compound & symmetry & system & method & remark & result & observed \\
\hline
anti-B-sesquioxide-type Mg$_3$N$_2$ & - & - & r²SCAN & - & formation enthalpy -0.83 eV/atom & Mg3N2 (Ia-3): formation enthalpy = -461.1 kJ/mol, or -0.9558 eV/atom (298 K) \\
HfSe$_3$ & P2$_1$/m, monoclinic & - & r2SCAN+D3(BJ) & - & unit-cell parameter a 5.398 Å; b-axis lattice constant 3.725 Å; unit-cell parameter c 9.457 Å; ∠(a, c) of the conventional cell 97.56 ° & a = 5.379 Å (295 K, powder X-ray diffraction, on the paper's own axes) \\
SnZn$_4$Au$_3$Ca$_2$ & P$\bar{4}$m2, tetragonal & neutral B$_{\mathrm{i}}$, 30-atom cell, chemical potentials of the pure elements & PET-OMAD-S (machine-learned potential) & - & E$_f$ 2.05 eV & - \\
Ga$_4$NP$_2$Sb & Pmm2, orthorhombic & Se$_{\mathrm{Sb}}$, site fraction 1/4 & r²SCAN & - & energy of substitution -1.26 eV & - \\
SnGeO$_4$ & Cmmm, orthorhombic & - & HSE & - & unit-cell parameter a 6.423 Å; b-axis lattice constant 6.540 Å; unit-cell parameter c 3.037 Å; crystallographic density D$_x$ 6.648 g/cc; mean nearest-neighbour distance 1.919 Å; average distance between Sn and its 6 nearest neighbours 2.040 Å & - \\
Zn$_4$Sc$_3$Si$_2$ & P31m, trigonal & - & r²SCAN & - & near-Fermi-level density of states (DOS, window half-width ≈ 0.4 eV) 0.346 states/eV per atom & - \\
Ti7PtC5 & Cm & far pair & HSE & doubtful: it includes the strain energy of another functional's geometry & pair interaction energy (negative = attractive) 1.030 eV & - \\
Sc2ZrPd & P4/mmm & (110) surface, 11.6 Å film & HSE & doubtful: it includes the strain energy of another functional's geometry & surface energy σ 1.31 J m-2 & - \\
Ag2Cr3TaS8 & R-3m & - & r²SCAN & - & computed maximum bandgap in the neighbourhood of the Fermi energy 0.215 eV; computed electronic gap between occupied and empty levels 0.215 eV & - \\
L21 GaNi$_2$Ti & - & - & SevenNet-l3i5 (machine-learned potential) & - & formation enthalpy -0.57 eV/atom & formation enthalpy = -0.441 eV per atom (give or take 0.023, by high-temperature direct reaction calorimetry) \\
InTl$_4$I$_5$ & Immm, orthorhombic & (010)-oriented surface, 13.7 Å slab & mBEEF & doubtful: it includes the strain energy of another functional's geometry & surface energy σ 0.08 J m-2 & - \\
Ca3Ni2Sn4 & C2/m & (010) surface, 4.6 Å film & GGA-PBEsol & - & surface energy σ 0.92 J m-2 & - \\
Cu$_2$Sr$_3$Ge$_3$ & Cmcm, orthorhombic & (010)-oriented surface, 11.4 Å slab & r2SCAN+rVV10 & doubtful: it includes the strain energy of another functional's geometry & surface energy σ 0.90 J m-2 & - \\
SnNb$_5$ & C2/m, monoclinic & Sb$_{\mathrm{Sn}}$, site fraction 1/4 & r²SCAN & - & energy of substitution -0.24 eV & - \\
InNi$_4$Zr & F$\bar{4}$3m, cubic & Sn$_{\mathrm{In}}$, 25% Sn doping & HSE & - & near-Fermi-level density of states (DOS, window half-width ≈ 0.4 eV) 0.592 states/eV per atom & - \\
K2TaNbO6 & Fm-3m & - & RPA@r2SCAN & - & formation enthalpy -2.78 eV/atom & - \\